r2SCAN+rVV10 gives BaAg2GeS4 (space group I222) (no spin) a computed Eg (direct) of 1.08 eV.

HSE06+D3 gives CaTeO3 (space group Pmmn, no. 59) a computed Eg (direct) of 4.12 eV, a computed fundamental gap including spin–orbit effects of 4.11 eV, a ρ_calc of 4.89 g/cm³ and a formation energy with respect to competing phases of 74 meV per atom.

HSE06 predicts that Ba2GdMoO6 (space group I4/m, no. 87) has a computed Eg (direct) of 1.41 eV.

r2SCAN+U predicts that AgMnVO4 (space group Pnma) has a computed Eg (direct) of 2.37 eV.

HSE06 predicts that Zn2AuGaO4 (space group I-42m, no. 121) has a computed Eg (direct) of 1.07 eV.

HSE06 gives ZrSn2F8 (space group C2/m, no. 12) a computed Eg (direct) of 5.23 eV.

HSE06 predicts that RaZrO3 (space group Pm-3m) has a computed Eg (direct) of 4.84 eV and a computed fundamental gap including spin–orbit effects of 4.65 eV.

HSE06 predicts that AgCrHfS4 (space group Imma, no. 74) has a computed Eg (direct) of 1.63 eV.

HSE06 gives Bi2SeS2 (space group Pnma) a computed Eg (direct) of 1.63 eV.

HSE06 gives CaWO4 (space group I41/a) a computed Eg (direct) of 5.69 eV.

HSE06 predicts that V3MoO6 (space group R3, no. 146) has a computed Eg (direct) of 1.80 eV, a ρ_calc of 5.50 g/cm³ and a formation energy with respect to competing phases of 23 meV per atom.

r2SCANh predicts that pyrite-type ZnSe2 (space group Pa-3, no. 205) has a computed Eg (direct) of 1.98 eV, a ρ_calc of 5.94 g/cm³ and a formation energy with respect to competing phases of 133 meV per atom.

HSE06 predicts that TlCuPS3 (space group P2_1/c, no. 14) has a computed Eg (direct) of 3.02 eV and a computed fundamental gap including spin–orbit effects of 2.66 eV.

HSE06 predicts that Ba3Mo2O9 (space group R-3c) has a computed Eg (direct) of 4.40 eV, a ρ_calc of 5.98 g/cm³ and a formation energy with respect to competing phases of 23 meV per atom.

HSE06 predicts that CuGa3As2Se2 (space group P-4m2, no. 115) has a computed Eg (direct) of 0.97 eV and a computed fundamental gap including spin–orbit effects of 0.89 eV.

Measurements on CdSiP2 (chalcopyrite, I-42d) find a smallest direct gap of 2.65 eV (293 K, thermoreflectance). r²SCAN predicts that CdSiP2 (space group P-4m2, no. 115) has a computed Eg (direct) of 0.83 eV.

Experimentally, La4Ti3O12 (R-3) has a band gap of 3.95 eV (powder, diffuse reflectance onset) and a band gap of 3.9 eV (powder, diffuse reflectance). HSE06 gives La4Ti3O12 (space group R-3, no. 148) a computed Eg (direct) of 4.65 eV, a computed fundamental gap including spin–orbit effects of 4.62 eV, a ρ_calc of 6.37 g/cm³ and a formation energy with respect to competing phases of 28 meV per atom.

HSE06 predicts that Sc3AlO6 (space group R-3) has a computed Eg (direct) of 6.35 eV, a ρ_calc of 3.91 g/cm³ and a formation energy with respect to competing phases of -1 meV per atom.

HSE06 gives LiNiNbO4 (space group P4_322, no. 95) a computed Eg (direct) of 5.20 eV, a ρ_calc of 4.88 g/cm³ and a formation energy with respect to competing phases of 39 meV per atom.

HSE06 gives Cu2CdSiSe4 (space group Pmn2_1, no. 31) a computed Eg (direct) of 1.62 eV.

HSE06 gives NaInSn2 (space group P2_12_12_1, no. 19) a computed Eg (direct) of 0.83 eV and a computed fundamental gap including spin–orbit effects of 0.46 eV.

HSE06 gives SbSe2 (space group C2/m, no. 12) a computed Eg (direct) of 1.33 eV and a computed fundamental gap including spin–orbit effects of 1.17 eV.

HSE06 predicts that RuTeSe (space group P2_13, no. 198) has a computed Eg (direct) of 1.33 eV.

HSE06 predicts that Bi4SiSe7 (space group P-3m1) has a computed Eg (direct) of 0.80 eV.